First-principles data

As3 Sb2 Se9 (space group P2₁/c) by r²SCAN+rVV10 -> calculated band gap 1.3 eV
Ba3 Lu4 O9 (space group R3) by DD-r²SCANH with spin-orbit coupling -> calculated band gap 6.0 eV [experimental value: band gap = 5.64 eV (powder, diffuse reflectance)]
Br4 Cl3 Nb3 S1 (space group P3m1) by r²SCAN+rVV10 -> calculated band gap 1.0 eV
Cu1 O2 Tm1 (space group P3m1) by r²SCAN (remark: 4f levels left out) -> calculated band gap 1.1 eV
ordered ZnSe₀.₅S₀.₅ (space group P3m1) by r²SCAN+rVV10 -> calculated band gap 2.1 eV
scheelite-type AgReO₄ by HSE06 -> calculated band gap 3.6 eV
Ba1 F8 Y2 (space group C2/m) by r²SCAN0 -> calculated band gap 10.8 eV
Ba2 Bi2 O5 (space group P2₁/c) by r²SCAN -> calculated band gap 2.3 eV
H2 O5 V2 (space group C2/m) by HSE06 -> calculated band gap 2.2 eV [experimental value: H2 O5 V2 (C2/m): optical gap = 1.2 eV (nanostructure, absorption onset from reflectance)]
O7 Si2 Tm2 (space group C2/m) by r²SCAN+rVV10 (remark: 4f levels left out) -> calculated band gap 5.4 eV
Cu2 Ga1 In1 S4 (space group I4̄) by r²SCANh -> calculated band gap 1.6 eV
Cu1 Ga1 Mg1 Se3 (space group Cm) by HSE06 -> calculated band gap 1.4 eV
eta-carbide W₃Ni₃C by r²SCAN -> calculated band gap 0.0 eV
Na1 Te1 Tl1 (space group P4/nmm) by HSE06+D3 -> calculated band gap 1.6 eV
chalcopyrite MgSiAs₂ by HSEsol -> calculated band gap 1.7 eV [experimental value: band gap = 1.83 eV]
Be1 Ge2 Mg1 P4 (space group I4̄) by B3LYP -> calculated band gap 2.2 eV